At the PBEsol level, NaBaAgGeS4 (I-4) (cell parameters taken from NaBaAgSnS4) shows a bulk modulus K of 33 GPa. At the vdW-DF-cx level, CO2 (P42/mnm) (remark: doubtful) shows a hole effective mass (harmonic mean over directions) of 4.052 m_0. According to r2SCAN, Pb4CdS5 (I4/mmm) has a hole effective mass (harmonic mean over directions) of 0.255 m_0 and a median optical excitation energy of 3.546 eV. At the BEEF-vdW level, ordered Ca3Si0.5Ge0.5O (P4/mmm) shows an atomic volume of 21.4 A^3/atom. According to LDA, 8H-SiC (biaxially strained by -0.8% in the (11-20) plane) has a hole effective mass (harmonic mean over directions) of 0.622 m_0, an E_strained − E_unstrained of 2.310 meV atom⁻¹ and an average in-plane normal stress (+ tensile, − compressive) of -4.581 GPa. When unstrained SiC (phase not stated) is measured, the hole mass is 1 m_e (mean value). At the r2SCAN level, TiRu2Al5 (Pmmm) shows an atomic volume of 14.3 A^3/atom. According to SevenNet-l3i5 (machine-learned potential), AuInSn (P4mm) (pressurized to 4 GPa) has an atomic volume of 22.6 A^3/atom. At the PBEsol level, Ba6Ni5S15 (R32) shows a formation energy from the elements of -1.08 eV/atom. According to EAM (force field), CoPt3 (P4/mmm) has an atomic volume of 14.0 A^3/atom. As measured, CoPt3 (Pm-3m) has a volume of 14.06 Å³/atom (diffraction). According to PBEsol, Ca3SeO6 (R-3) has a formation energy from the elements of -2.28 eV/atom. According to LDA, MoSe3 (P6_322) (remark: doubtful: the cell's symmetry or starting geometry may have kept it from a lower structure) has an electronic DOS in a window of about ±0.2 eV centered on the Fermi energy of 0.780 states/eV per atom. According to HSE06, Nb6Mg3Ag (Amm2) has an atomic volume of 18.9 A^3/atom. At the r2SCAN level, BeHg5S4Te2 (P3m1) shows a density of 7.151 g cm⁻³, a mean nearest-neighbour distance of 2.510 angstrom, an a-axis length of 4.220 angstrom and an average distance from the Hg site to its 4 nearest neighbors of 2.636 angstrom. At the LAK level, Ru3ZnSi2 (P4/mmm) (pressurized to 12 GPa) shows a theoretical band gap of 0.00 eV. At the BLYP level, AuAg (P2_1/m) (cell parameters taken from AuIn) shows an electronic DOS in a window of about ±0.2 eV centered on the Fermi energy of 0.289 states/eV per atom. At the HSE06 level, ordered MnTa0.5Nb0.5O4 (P2) shows a maximum local spin moment of 3.753 μB. According to r2SCAN, Sc8SnP6 (R-3) (pressurized to 1.5 GPa) has an electronic DOS in a window of about ±0.4 eV centered on the Fermi energy of 0.558 states/eV per atom, a Hill shear modulus of 37.67 GPa, an E_VRH of 94.83 GPa, an elastic stiffness constant C11 of 113.6 GPa, an elastic stiffness constant C12 of 46.67 GPa and an elastic stiffness constant C13 of 46.10 GPa. At the HSE06 level, Fe2NiB2 (P4/mbm) shows a theoretical band gap of 0.00 eV. At the PBEsol level, B2 NiTi (pressurized to 16 GPa) shows an electronic DOS in a window of about ±0.2 eV centered on the Fermi energy of 1.282 states/eV per atom and a mean carrier speed at the Fermi energy of 3.699 10⁵ m/s. According to LDA, Ti2FeNi9 (P4/mmm) has a theoretical band gap of 0.00 eV. At the r2SCAN level, LaYAg3Zn (Cm) (biaxially strained by -2% in the (100) plane) shows an atomic volume of 22.2 A^3/atom. According to r2SCAN, FeCoPtNi (Pmmm) (biaxially strained by +1% in the (001) plane) (remark: doubtful) has a mean carrier speed at the Fermi energy of 4.648 10⁵ m/s. At the r2SCAN level, Cu6Sn (R-3m) (biaxially strained by +0.75% in the (10-10) plane) shows an electronic DOS in a window of about ±0.2 eV centered on the Fermi energy of 0.284 states/eV per atom, an E_strained − E_unstrained of 0.630 meV atom⁻¹ and an average in-plane normal stress (+ tensile, − compressive) of 0.811 GPa. At the LDA level, TaWMo2Se8 (P-6m2) (biaxially strained by +3% in the (0001) plane) shows an electronic DOS in a window of about ±0.4 eV centered on the Fermi energy of 0.211 states/eV per atom.